DFT results

| Formula | Space group | System | lab value | Theory | Remark | Highest zone-center phonon frequency [cm-1] |
|---|---|---|---|---|---|---|
| rutile-type SiO₂ | - | +4.5% uniaxial deformation along [110], cell otherwise fixed | unstrained SiO2 (P42/mnm): highest zone-centre phonon = 966.2 cm⁻¹ (Raman) | DFT-PBEsol | without LO-TO splitting | 890 |
| Zr₇NbN₈ | C2/m, #12 | - | - | SevenNet-l3i5 (machine-learned potential) | without LO-TO splitting | 505 |